Ge4TeSe3 (Pmn21)
functional: r²SCAN+rVV10
calculated bandgap energy: 0.7 eV

ZrY<sub>2</sub>O<sub>5</sub> (Pnma)
functional: r2SCAN meta-GGA
calculated bandgap energy: 3.6 eV

RbSeO<sub>2</sub>F (Pnma)
functional: HSE06 hybrid DFT
calculated bandgap energy: 3.9 eV

inverse spinel magnesium orthostannate (Imma)
functional: HSE06 hybrid DFT
calculated bandgap energy: 4.5 eV

Ga<sub>7</sub>Li<sub>2</sub> (Cm)
functional: DD-r²SCANH with spin-orbit coupling
calculated bandgap energy: 0.3 eV

AlHg<sub>2</sub>AgS<sub>4</sub> (I-4)
functional: HSE06 hybrid DFT
calculated bandgap energy: 1.5 eV

Li4Sn3V5O16 (P1)
functional: HSE06 hybrid DFT
calculated bandgap energy: 1.6 eV

ordered AgIn<sub>0.5</sub>Ga<sub>0.5</sub>O<sub>2</sub> (P2/m)
functional: r2SCAN meta-GGA
calculated bandgap energy: 0.8 eV

Li<sub>2</sub>Rb<sub>2</sub>SiO<sub>4</sub> (P-1)
functional: HSE06 hybrid DFT
calculated bandgap energy: 5.7 eV

ordered CdSe<sub>0.5</sub>S<sub>0.5</sub> (P-4m2)
functional: HSE06 hybrid DFT
calculated bandgap energy: 1.7 eV

GaInTe<sub>3</sub> (Cc)
functional: evGW0
calculated bandgap energy: 1.7 eV

perovskite gadolinium chromite
functional: r²SCAN+U
calculated bandgap energy: 3.0 eV
observed: band gap 3.21 eV (powder, UV-Vis diffuse reflectance)

TlV3O9 (C2/c)
functional: DD-r²SCANH with spin-orbit coupling
calculated bandgap energy: 4.8 eV

CuAg<sub>2</sub>AsO<sub>4</sub> (P1)
functional: DD-r²SCANH with spin-orbit coupling
calculated bandgap energy: 1.4 eV

RbNa2P (Pmmn)
functional: HSE06 hybrid DFT
calculated bandgap energy: 0.9 eV

SnGeSi2 (I-42d)
functional: HSE06 hybrid DFT
calculated bandgap energy: 1.1 eV